Computed values

- InAlPAs (space group #25): PBEsol calculated band gap 1.03 eV
- Rh4NiCu (space group P3m1): PBEsol formation enthalpy 0.08 eV/atom
- KBa₂O₆Br (space group #148): r2SCAN50 calculated smallest valence-to-conduction band gap at the same k-point 7.308 eV, median optical transition energy 15.08 eV
- Pd3Ni7 (space group C2/m): PET-OMat-S (machine-learned potential) Voigt–Reuss–Hill shear modulus 74.98 GPa, Young's modulus (Voigt–Reuss–Hill average) 198.7 GPa, Voigt-Reuss-Hill Poisson ratio ν_VRH 0.325, longitudinal wave velocity of the polycrystalline aggregate 5.403 km/s, transverse elastic wave velocity in the polycrystal 2.752 km/s, θD from elastic constants 398.3 K
- PbHgS2 (space group P3m1), at 2 GPa: HSE06@PBE calculated smallest valence-to-conduction band gap at the same k-point 1.766 eV
- 36H-SiC (space group P3m1), -0.75% biaxial strain in the (0001) plane: HSE06 calculated smallest valence-to-conduction band gap at the same k-point 3.936 eV, E(ε) − E(0) 2.316 meV/atom, mean in-plane stress (negative in compression) -4.881 GPa; vs lab value: unstrained SiC (3C, F-43m): smallest direct gap = 6.0 eV (298 K)
- CrBi₄Te₇ (space group #12): HSE06 largest local magnetic moment (spin contribution) 3.765 μB
- BaPbHgO₂Br₂ (space group #8): r2SCAN (remark: doubtful) harmonic mean of the directional hole effective masses 2.381 mₑ
- CdHg₃MgSe₅ (space group #44), pressure: 3 GPa: r2SCAN onset of the high-absorption region (α ≥ 10/μm) 2.092 eV, R at 589 nm 26.63 %, RI at 589 nm 3.049, RI at 193 nm 2.082, Im(ñ) at 193 nm 1.617
- Sc2TeSe (space group P4/mmm): r2SCAN cell length a 4.032 angstrom, c lattice constant 5.701 angstrom, calculated density 5.313 g/cm³, avg. NN distance rNN 2.850 angstrom
- Ni₉Al₂Si (space group #123), pressure: 6 GPa: r2SCAN relative volume change -2.607 %
- LiAuBi₂Se₄ (space group #10): PET-OMat-S (machine-learned potential) Voigt–Reuss–Hill shear modulus 15.04 GPa, Young's modulus (Voigt–Reuss–Hill average) 39.79 GPa, Voigt-Reuss-Hill Poisson ratio ν_VRH 0.323, longitudinal wave velocity of the polycrystalline aggregate 2.732 km/s, transverse elastic wave velocity in the polycrystal 1.398 km/s, θD from elastic constants 158.8 K
- SrLuFe₂O₅ (space group #123): PET-OMat-S (machine-learned potential) minimum optical phonon frequency ω_min at the Γ point (imaginary modes negative) -34.68 cm-1
- Fe₂CdSi (space group #123): r2SCAN+SOC magnetic moment per atom 0.94 μ_B/atom
- Cd₂GeSiAs₄ (space group #1): BEEF-vdW DOS within ~0.4 eV of EF 0.211 states/eV per atom
- C₁₆H₄Cl₄As₄ (space group #2): r2SCAN+D3(BJ) formation enthalpy 0.21 eV/atom
- LaYNi₄Ga₂ (space group #187): HSE06 formation enthalpy -0.56 eV/atom
- rhombohedral BiFeO3 (space group R3c), +2% biaxial strain in the (11-20) plane: HSE06 strain perpendicular to the (112̄0) plane -1.134 %
- La₂SeO₅ (space group #39): HSE06+D3(BJ) formation enthalpy -2.68 eV/atom
- Ge₃Si₄C₃ (space group #8), pressure: 8 GPa: MN15-L (remark: doubtful: the cell's symmetry or starting geometry may have kept it from a lower structure) DOS within ~0.2 eV of EF 0.131 states/eV per atom
- CaLiBi (space group #129): OFR2 (remark: doubtful) me* 2.19 mₑ
- Mg₃CoO₆ (space group #148): PBEsol cell volume per atom 10.1 Å³ per atom
- Zr₂FeGaC (space group #123): HSE06 (remark: not the ground state) minimum optical phonon frequency ω_min at the Γ point (imaginary modes negative) 114.7 cm-1
- C₄HN₅ (space group #14), pressure: 2 GPa: DD-r2SCANH calculated band gap 6.46 eV
- C₂HgN₂O₂ (space group #64): LDA (remark: doubtful: it includes the strain energy of another functional's geometry) formation enthalpy 0.22 eV/atom; vs lab value: formation enthalpy = 267.8 kJ/mol (fulminate)
- PbSnZnSe3 (space group I4mm), at 3 GPa: r2SCAN cell volume per atom 24.6 Å³ per atom
- Cs₂CdSbH (space group #11): LDA calculated smallest valence-to-conduction band gap at the same k-point 1.333 eV
- monoclinic AgCNS, under uniaxial strain of +1.5% in the [100] direction: HSE06 calculated band gap 3.53 eV; vs lab value: AgCNS (C2/c): band gap = 3.4 eV (powder, nanostructure, diffuse reflectance)
- WNi4Al3 (space group I4/mmm), +1% uniaxial strain along [001]: r2SCAN mean transverse strain ε_trans -0.406 %
- Ag4AuIn3 (space group P2/m): PBEsol calculated density 10.82 g/cm³, avg. NN distance rNN 2.930 angstrom, cell length a 4.197 angstrom, lattice constant b 4.200 angstrom, c lattice constant 8.472 angstrom, ∠(a, c) of the conventional cell 90.11 °
- NbPt3 (space group Pm-3m), -1.5% uniaxial strain along [001]: MACE-MPA-0 (machine-learned potential) cell volume per atom 15.9 Å³ per atom; vs lab value: unstrained NbPt3 (P21/m): volume = 15.35 Å³/atom (diffraction)
- Sc₃Hf₂N₄ (space group #166), under uniaxial strain of -0.5% in the [0001] direction: PET-OMat-S (machine-learned potential) cell volume per atom 13.0 Å³ per atom